Calculated properties

HSE06+D3 run on monoclinic SnZrSSe3 (Pm) finished: volume = 25.8 Å³ per atom
r2SCAN+D3(BJ) run on monoclinic MgBrAt (C2/m) finished: volume = 32.3 Å³ per atom
PET-OMAD-S (machine-learned potential) run on tetragonal PdSrTe (I41md) finished: volume = 26.5 Å³ per atom
GGA-PBEsol run on monoclinic ZnCu2Sr2 (C2/m) finished: volume = 23.5 Å³ per atom
r2SCAN meta-GGA run on tetragonal Sn2InSe4 (I-42d) finished: volume = 28.7 Å³ per atom
rVV10 run on 2H-vanadium diselenide finished: volume = 20.9 Å³ per atom
GGA-PBEsol run on orthorhombic IrPTe (Pbca) finished: volume = 18.6 Å³ per atom
GGA-PBEsol run on orthorhombic GaZn3Cu (Cmcm) finished: volume = 14.1 Å³ per atom
GGA-PBEsol run on monoclinic RhRuLa2Ge4 (Pm) finished: volume = 19.9 Å³ per atom
PET-OMat-S (machine-learned potential) run on IrGe (Pnma) finished: volume = 16.0 Å³ per atom; vs experiment: volume = 15.37 Å³/atom (diffraction)
MACE-MPA-0 (machine-learned potential) run on L12 Pt3In (Pm-3m) finished: volume = 16.7 Å³ per atom; vs experiment: volume = 15.86 Å³/atom (diffraction)
PET-OMat-S+D3(BJ) (machine-learned potential) run on orthorhombic Mg3CaF8 (Immm) finished: volume = 12.3 Å³ per atom
PET-OMAD-S (machine-learned potential) run on wurtzite-stannite ZnAg2GeS4 finished: volume = 20.8 Å³ per atom
EAM (force field) run on W5Mo (C2/m) finished: volume = 15.9 Å³ per atom
GGA-PBEsol run on cubic CuPdIrTi (F-43m) finished: volume = 13.7 Å³ per atom
HSE06 hybrid DFT run on orthorhombic scandium(III) selenide (Sc2Se3) (Fddd) finished: volume = 24.2 Å³ per atom
PET-OMat-S (machine-learned potential) run on monoclinic Cu2Y2O5 (C2/m) finished: volume = 12.4 Å³ per atom; vs experiment: Cu2Y2O5 (Pna21): volume = 13.05 Å³/atom (diffraction)
MACE-MPA-0 (machine-learned potential) run on monoclinic InPt2Ba2 (C2/c) finished: volume = 28.7 Å³ per atom
EAM (force field) run on tetragonal PdPt2Ni2Co (I-4m2) finished: volume = 12.7 Å³ per atom
SevenNet-0 (machine-learned potential) run on Ca4MgTe4S (Immm) finished: volume = 30.0 Å³ per atom
r2SCAN meta-GGA run on tetragonal Pd4Pt4Mg (I4/mmm) finished: volume = 15.1 Å³ per atom
HSE06 hybrid DFT run on orthorhombic cadmium telluride (CdTe) (Pbca) finished: volume = 37.3 Å³ per atom; vs experiment: CdTe (F-43m): volume = 34.01 Å³/atom (diffraction)
PET-OMat-S (machine-learned potential) run on Rb2HOBr (P21/m) finished: volume = 27.6 Å³ per atom
PET-MAD-S 1.6 (machine-learned potential) run on TiMoSi4 (C2/m) finished: volume = 13.9 Å³ per atom